Simulation summary

Formula; Symmetry; System; Theory; Remark; Result; experimental value
B₄CoLi₆O₁₀; #2; -; PBE+U; -; "length of lattice vector a 3.302 Å; unit-cell edge length b 6.712 Å; lattice constant c 9.342 Å"; -
AuBe5-type Ni₅Zr; -; biaxially strained by +2.4% in the (111) plane; DFT-PBE; -; "length of lattice vector a 6.772 Å; ρ 8.239 g/cm³; average nearest-neighbor distance 2.482 Å; shortest bond length from Ni to its first coordination sphere 2.346 Å; distance from Ni to its farthest first-shell neighbor 2.957 Å; strain perpendicular to the (111) plane -1.819 %"; unstrained Ni5Zr (F-43m): a = 6.708 Å (powder, X-ray diffraction)
C₂GeMo; #156; uniaxial strain ∥ [0001]: +4.5%; DFT-PBEsol; -; "length of lattice vector a 3.150 Å; lattice constant c 11.64 Å; ρ 6.391 g/cm³; average nearest-neighbor distance 1.999 Å; shortest bond length from Mo to its first coordination sphere 2.033 Å; distance from Mo to its farthest first-shell neighbor 2.123 Å"; -
C₅TaTi₄; #166; uniaxial strain ∥ [0001]: -1.5%; DFT-r2SCAN; -; "length of lattice vector a 3.099 Å; lattice constant c 37.15 Å; ρ 6.974 g/cm³; average nearest-neighbor distance 2.168 Å; shortest bond length from Ti to its first coordination sphere 2.151 Å; distance from Ti to its farthest first-shell neighbor 2.193 Å"; -
Al₂C₂Nb₃Zr; #156; under 6 GPa pressure; DFT-r2SCAN; -; "length of lattice vector a 3.113 Å; lattice constant c 13.97 Å; ρ 6.344 g/cm³; average nearest-neighbor distance 2.349 Å; shortest bond length from Al to its first coordination sphere 2.827 Å; distance from Al to its farthest first-shell neighbor 3.113 Å"; -
Co₃NiSi₈; #65; biaxially strained by -1.5% in the (001) plane; DFT-PBEsol; -; "length of lattice vector a 7.426 Å; unit-cell edge length b 10.49 Å; lattice constant c 3.808 Å; ρ 5.154 g/cm³; average nearest-neighbor distance 2.275 Å; shortest bond length from Co to its first coordination sphere 2.267 Å"; -
Li₂O₆OsPt; #148; -; DFT-PBE; -; "length of lattice vector a 5.137 Å; lattice constant c 13.35 Å; ρ 8.085 g/cm³; average nearest-neighbor distance 1.926 Å; shortest bond length from Os to its first coordination sphere 1.926 Å; distance from Os to its farthest first-shell neighbor 1.926 Å"; -
Si₂TiW; #26; uniaxial strain ∥ [010]: +0.75%; DFT-r2SCAN; -; "length of lattice vector a 3.892 Å; unit-cell edge length b 4.866 Å; lattice constant c 6.056 Å; ρ 8.335 g/cm³; average nearest-neighbor distance 2.487 Å; shortest bond length from W to its first coordination sphere 2.529 Å"; -
ordered Sn₀.₅Ge₀.₅N; #122; -; DFT-PBEsol; -; "length of lattice vector a 5.551 Å; lattice constant c 7.356 Å; ρ 6.427 g/cm³; average nearest-neighbor distance 2.038 Å"; -
ordered Si₀.₅Ge₀.₅; #164; -; DFT-PBE; -; "length of lattice vector a 3.944 Å; lattice constant c 6.516 Å; ρ 3.810 g/cm³; average nearest-neighbor distance 2.417 Å"; -
In₂NP; #156; under 3 GPa pressure; DFT-PBE; -; "length of lattice vector a 3.822 Å; lattice constant c 6.377 Å; ρ 5.654 g/cm³; average nearest-neighbor distance 2.269 Å; shortest bond length from P to its first coordination sphere 2.459 Å; distance from P to its farthest first-shell neighbor 2.545 Å"; -
FeNbO₆Pb₂; #123; biaxially strained by -2.4% in the (001) plane; DFT-PBE; not the ground state; "length of lattice vector a 3.892 Å; lattice constant c 8.436 Å; ρ 8.565 g/cm³; average nearest-neighbor distance 2.109 Å; shortest bond length from Pb to its first coordination sphere 2.684 Å; distance from Pb to its farthest first-shell neighbor 3.066 Å"; unstrained PbNb0.5Fe0.5O3 (alloy, rhombohedral perovskite, R3m): density = 8.47 g/cm³ (ceramic, 298 K, X-ray density, X-ray diffraction)
ordered Zr₀.₅Ti₀.₅O₂; #119; biaxially strained by +1.6% in the (001) plane; DFT-PBE; -; "length of lattice vector a 3.982 Å; lattice constant c 10.06 Å; ρ 4.229 g/cm³; average nearest-neighbor distance 2.004 Å; shortest bond length from Zr to its first coordination sphere 2.063 Å; distance from Zr to its farthest first-shell neighbor 2.166 Å"; unstrained Zr0.5Ti0.5O2 (orthorhombic, Pbcn): density = 5.15 g/cm³ (theoretical density from unit cell)
Ag₃AuCu₂Sn₂; #38; under 20 GPa pressure; DFT-PBEsol; -; "length of lattice vector a 4.438 Å; unit-cell edge length b 5.633 Å; lattice constant c 9.529 Å; ρ 12.34 g/cm³; average nearest-neighbor distance 2.699 Å; shortest bond length from Ag to its first coordination sphere 2.695 Å"; -
La₂O₇Zr₂; #227; uniaxial strain ∥ [111]: +0.5%; DFT-PBEsol; -; "length of lattice vector a 10.75 Å; ρ 6.125 g/cm³; average nearest-neighbor distance 2.159 Å; shortest bond length from La to its first coordination sphere 2.325 Å; distance from La to its farthest first-shell neighbor 2.623 Å; average lateral strain -0.136 %"; "unstrained La2O7Zr2 (Fd-3m): density = 6.05 g/cm³; unstrained La2O7Zr2 (pyrochlore, Fd-3m): a = 10.786 Å (single crystal, X-ray diffraction)"
Hg2SeTe; R3m; -; DFT-PBEsol; -; "length of lattice vector a 4.481 Å; lattice constant c 21.93 Å; ρ 7.937 g/cm³; average nearest-neighbor distance 2.700 Å"; -
RhPt2Pd2Au3; P2/m; -; DFT-PBE; -; "length of lattice vector a 4.939 Å; unit-cell edge length b 2.828 Å; lattice constant c 9.397 Å; ρ 16.66 g/cm³; average nearest-neighbor distance 2.792 Å; β (conventional cell) 100.0 deg"; -
Mo3SnS4Se4; Pmm2; -1.5% biaxial strain in the (010) plane; PBE+D3(BJ); -; "length of lattice vector a 3.195 Å; unit-cell edge length b 12.49 Å; lattice constant c 5.871 Å; ρ 6.029 g/cm³; average nearest-neighbor distance 2.465 Å; shortest bond length from Se to its first coordination sphere 2.526 Å"; -
LaNbO₄; #115; under 8 GPa pressure; DFT-PBE; -; "length of lattice vector a 3.598 Å; lattice constant c 5.662 Å; ρ 6.702 g/cm³; average nearest-neighbor distance 2.152 Å; avg. NN distance at the La site (4 neighbors) 2.276 Å"; LaNbO4 (monoclinic, C2/c) at ambient pressure: density = 5.906 g/cm³ (powder, X-ray density, XRD unit cell)
AuNiSn₈; #21; biaxially strained by +2.4% in the (100) plane; DFT-PBEsol; -; "length of lattice vector a 6.307 Å; unit-cell edge length b 11.70 Å; lattice constant c 6.582 Å; ρ 8.240 g/cm³; average nearest-neighbor distance 2.732 Å; shortest bond length from Ni to its first coordination sphere 2.695 Å"; -
Lu2ScAlO6; I4/m; -; DFT-PBEsol; -; "length of lattice vector a 5.354 Å; lattice constant c 7.583 Å; ρ 7.913 g/cm³; average nearest-neighbor distance 1.967 Å"; -
CuFeMnO₄; #63; -; PBE+U; -; "length of lattice vector a 5.649 Å; unit-cell edge length b 8.824 Å; lattice constant c 6.229 Å"; -
LaLiO₇Sb₂; #119; -; DFT (LDA); -; "length of lattice vector a 3.874 Å; lattice constant c 19.36 Å; ρ 5.732 g/cm³; average nearest-neighbor distance 2.022 Å; shortest bond length from La to its first coordination sphere 2.552 Å; distance from La to its farthest first-shell neighbor 2.739 Å"; -
ordered TiSi₀.₇₅Ge₀.₂₅; #10; under 5 GPa pressure; DFT-PBEsol; -; "length of lattice vector a 4.158 Å; unit-cell edge length b 3.586 Å; lattice constant c 7.510 Å; ρ 5.166 g/cm³; average nearest-neighbor distance 2.585 Å; shortest bond length from Si to its first coordination sphere 2.564 Å"; -